{"compound": "β′-RuTa", "method": "PBEsol", "volume [Å³/atom]": 15.5, "experiment": "volume = 15.37 Å³/atom (diffraction)"}
{"compound": "NbTaP2", "space_group": "Pc", "method": "PBEsol", "volume [Å³/atom]": 15.5}